Calculated properties

## Ca3In2O6 (space group I4/mmm)
HSE06 hybrid DFT results
calculated direct band gap: 3.458 eV
median optical transition energy E_med: 9.475 eV

## hexagonal La2O2S (space group P-3m1), +1.5% biaxial strain in the (0001) plane
optB86b-vdW results
calculated direct band gap: 3.235 eV

## α-Bi2SeO5 (space group Aem2), +1.5% biaxial strain in the (010) plane
r2SCAN+D3(BJ) results
calculated direct band gap: 3.536 eV

## ZnWO4 (space group I41/a)
HSE06 hybrid DFT results
calculated direct band gap: 3.826 eV
mh* (harmonic average over directions): 2.967 mₑ

## C6Br6 (space group P2_1/c, no. 14)
r2SCAN50 results
calculated direct band gap: 6.320 eV

## Al5As4Bi (space group I-4, no. 82)
r2SCAN+D3(BJ) results
calculated direct band gap: 1.914 eV

## Mg3Cd3S4Se2 (space group P3m1, no. 156), +1.5% biaxial strain in the (0001) plane
GLLB-SC results
calculated direct band gap: 2.764 eV

## Pb4CdSe5 (space group I4/mmm)
HSE06 hybrid DFT results
calculated direct band gap: 1.101 eV
median optical transition energy E_med: 3.163 eV

## HI3 (space group P2_1/m, no. 11), at 1.5 GPa
HSE06+D3 results
calculated direct band gap: 1.404 eV

## C6H8O4 (space group P1, no. 1), +2.4% biaxial strain in the (010) plane
HSE06+D3 results
calculated direct band gap: 5.106 eV

## Zn4Te2SSe (space group Cm, no. 8)
sX-LDA results
calculated direct band gap: 1.665 eV
mh* (harmonic average over directions): 0.368 mₑ

## ordered Cd0.25Zn0.75O (space group P-4m2, no. 115), -0.75% biaxial strain in the (001) plane
GGA-PBEsol results
calculated direct band gap: 0.153 eV
experiment: Cd0.25Zn0.75O (alloy, P63mc): band gap 2.46 eV (film, near-band-edge luminescence)